DFT results

| Compound | Space group | Case | Functional | Remark | Result | measured |
|---|---|---|---|---|---|---|
| trigonal GaIn2La3 | P-3m1 | +1.6% biaxial strain in the (11-20) plane, other dimensions held | r2SCAN meta-GGA | - | density of electronic states g(E) within roughly 0.2 eV on either side of the Fermi level 0.482 states/eV per atom; energy difference ΔE with respect to the unstrained lattice 5.879 meV per atom; ⟨σ∥⟩ (tension positive) 1.885 GPa | - |
| tetragonal AlNaSiO4 | I-4 | I-4 order with 33% unlike pairs | r2SCAN meta-GGA | - | heat of formation -2.9 eV per atom | AlNaSiO4 (nepheline, P63): formation enthalpy -2092.8 kJ/mol (298 K) |
| tetragonal Ti2LaNaO6 | P4/mmm | at 10 GPa | B3LYP | - | theoretical Eg 3.9 eV | - |
| D019 AlTi3 | - | - | r2SCAN-L | - | heat of formation -0.3 eV per atom | formation enthalpy -100 kJ/mol |
| SrCd3Al2 | P6/mmm | - | PBEsol+D3(BJ) | - | heat of formation -0.1 eV per atom | - |
| tetragonal MoHf4Si3 | I4/mcm | +1.6% biaxial strain in the (110) plane | r2SCAN meta-GGA | - | lattice parameter a 10.34 Å; cell length c 5.270 Å; ρ_calc 10.55 g/cm^3; mean distance to the closest neighbouring atom 2.675 Å; shortest bond length from Hf to its first coordination sphere 2.724 Å; first-shell Hf bond distance (max.) 3.433 Å | - |
| GaAlBi2 | Pmm2 | -3% biaxial strain in the (001) plane | PET-OMat-S (machine-learned potential) | - | energy difference ΔE with respect to the unstrained lattice 11.09 meV per atom; ⟨σ∥⟩ (tension positive) -1.829 GPa | - |
| Ag2CdSiSe2Te2 | Fmm2 | -1% biaxial strain in the (001) plane | DFT (PBEsol) | - | volume per atom 28 Å³ per atom | - |
| hexagonal SnHgSeTe | P63mc | at 4.5 GPa | TASK | - | median of the optical transition energies 3.566 eV | - |
| cubic FeRbCl3 | Pm-3m | -0.75% uniaxial strain along [001] | LDA+U | doubtful: the average over energy may be far from the value at the Fermi level itself, and can even change the other way | density of electronic states g(E) within roughly 0.4 eV on either side of the Fermi level 0.821 states/eV per atom | - |
| tetragonal Fe2La2O3S2 | I4/mmm | - | HSE06 hybrid DFT | - | net magnetic moment μ 0.9 μ_B/atom | - |
| ThSi2-type YSi2 | I41/amd | +3.6% biaxial strain in the (001) plane | PET-OMat-S (machine-learned potential) | - | energy difference ΔE with respect to the unstrained lattice 4.896 meV per atom; ⟨σ∥⟩ (tension positive) 0.497 GPa | - |